Calculations on RhRuCa2N2 (Pmmm) with PET-MAD-S 1.6 (machine-learned potential) yield an atomic volume of 15.7 Å³ per atom.
Calculations on LiNaH4O2BrI (Pm) (at 4 GPa) with DFT-LDA yield an atomic volume of 12.7 Å³ per atom.
Calculations on Ba2KAsO5 (Immm) with GAM yield a harmonic mean of the directional hole effective masses of 2.537 m₀.
With GGA-PBEsol, we obtain for Pb6S2TeSe3 (Cm) a transverse wave speed cT in a polycrystalline solid of 1.905 km s⁻¹ and a Debye temperature ΘD from the average sound velocity of 207.2 K.
Experimentally, Ga2O3 (C2/m) at ambient pressure has an electronic permittivity of 3.72 (square of refractive index). Experimentally, Ga2O3 (β, C2/m) at ambient pressure has a refractive index of 1.89. With r2SCAN meta-GGA, we obtain for Ga2O3 (Ia-3) (at 6 GPa) a frequency of the lowest Γ-point optical mode (negative values denote imaginary frequencies) of 149.1 cm-1, a mean high-frequency relative permittivity of 3.861, a directionally averaged long-wavelength refractive index of 1.965 and a ne − no of 0.000.
With r2SCAN meta-GGA, we obtain for TiAg2BaF8 (P2/m) (at 8 GPa) a static εr of 8.5.
Calculations on GaO (Imm2) (uniaxially strained by -0.5% along [010]) with r2SCAN meta-GGA yield an E_strain of 0.116 meV/atom and a uniaxial stress (+ tensile, − compressive) of -0.497 GPa.
Calculations on GaAg3P2O8 (C2/m) (cell parameters taken from Na3GaP2O8) with r2SCAN+D4 yield a calculated band gap Eg of 1.97 eV.
With revTPSS, we obtain for AlSnInSc (Pmmm) (remark: doubtful: it includes the strain energy of another functional's geometry) a formation energy of -0.37 eV atom⁻¹.
With revPBE0, we obtain for GaAl2InAsP3 (Pm) a calculated smallest direct gap of 2.748 eV.
Calculations on ordered Nb0.75Ta0.25Mo (P4/mmm) with r2SCAN meta-GGA yield an atomic volume of 16.7 Å³ per atom.
With SCAN+rVV10, we obtain for Sn2BiNaO6 (Imm2) a conduction-band effective mass of 0.75 m₀.
With r2SCAN meta-GGA, we obtain for RuWV3Ta (Imm2) an atomic volume of 14.5 Å³ per atom.
With r2SCAN+D4, we obtain for Cd3HgS2Se2 (Pmm2) a conduction-band effective mass of 0.09 m₀.
In experiments on CaO (Fm-3m), the highest zone-centre phonon is 311 cm⁻¹. With r2SCAN meta-GGA, we obtain for CaO (P63mc) (remark: without LO-TO splitting) a highest-frequency Γ mode without LO–TO splitting of 527 cm-1.
Calculations on CuPdAsO (P4/nmm) with HSE06 hybrid DFT (remark: without LO-TO splitting) yield a highest-frequency Γ mode without LO–TO splitting of 516 cm-1.